Calculated properties

| Compound | Space group | System | Theory | Remark | Result | observed |
|---|---|---|---|---|---|---|
| In3AlO6 | R3, No. 146 | +1.6% biaxial strain in the (0001) plane | PBEsol | - | ε_⊥ (normal to the (0001) plane) -1.440 % | - |
| NbMo | Pm-3m | - | SevenNet-0 (machine-learned potential) | - | Voigt–Reuss–Hill shear modulus 35.38 GPa; VRH-averaged elastic modulus E 100.9 GPa; C11 282.6 GPa; C12 196.4 GPa; C44 31.00 GPa; VRH Poisson's ratio 0.425 | - |
| BaMnSb2 | I4/mmm, No. 139 | - | rSCAN | - | net magnetization 0.00 μ_B/atom | - |
| CdSnS3 | R32, No. 155 | - | SevenNet-0 (machine-learned potential) | - | bulk elastic modulus 67 GPa | - |
| GeHf2N4 | P2_1/m, No. 11 | - | mBJ | - | calculated energy gap 2.71 eV | - |
| CaHoPd2 | Fm-3m, No. 225 | -1.5% biaxial strain in the (001) plane | PBEsol | not the ground state | volume per atom 20.4 A^3/atom | - |
| Al4PAs2Sb | I-42m, No. 121 | - | GFN1-xTB (tight binding) | - | Voigt–Reuss–Hill shear modulus 28.86 GPa; VRH-averaged elastic modulus E 76.16 GPa; C11 94.39 GPa; C12 57.71 GPa; C13 58.82 GPa; C33 93.36 GPa | - |
| Na3CuBr4 | P-43m | - | r2SCAN | - | bulk elastic modulus 20 GPa | - |
| cubic tungsten(VI) oxide | - | - | PBE | without LO-TO splitting | top zone-centre optical mode 549 cm-1 | - |
| CdFeC2O6 | R-3, No. 148 | - | PBEsol | - | density ρ 4.608 g/cm³; mean nearest-neighbor separation 1.475 Å; cell length a 4.805 Å | - |
| LiCuAg6O4 | C2, No. 5 | +1% biaxial strain in the (010) plane | PBE | - | cell length a 8.632 Å; b 9.617 Å; lattice parameter c 5.903 Å; density ρ 7.262 g/cm³; mean nearest-neighbor separation 2.107 Å; minimum distance from O to its nearest neighbors 2.041 Å | - |
| CuBeN | P2_1/c, No. 14 | - | PBEsol | - | volume per atom 9.9 A^3/atom | - |
| double perovskite barium indium tantalate | - | - | r2SCAN | - | density ρ 7.702 g/cm³; mean nearest-neighbor separation 2.199 Å; cell length a 8.314 Å; average distance from the Ba site to its 8 nearest neighbors 2.941 Å | a = 8.281 Å |
| MgZn7O8 | Pm | +1.6% uniaxial strain along [010], other dimensions held | LDA | - | hole effective mass (harmonic mean over directions) 0.543 m₀ | - |
| YSc2AlN4 | I4/mmm, No. 139 | +2% uniaxial strain along [100] | PBEsol | - | volume per atom 11.6 A^3/atom | - |
| OsMnCoSi | F-43m, No. 216 | - | MACE-MPA-0 (machine-learned potential) | - | lowest optical phonon frequency at Γ (imaginary shown as negative) 190.7 cm-1 | - |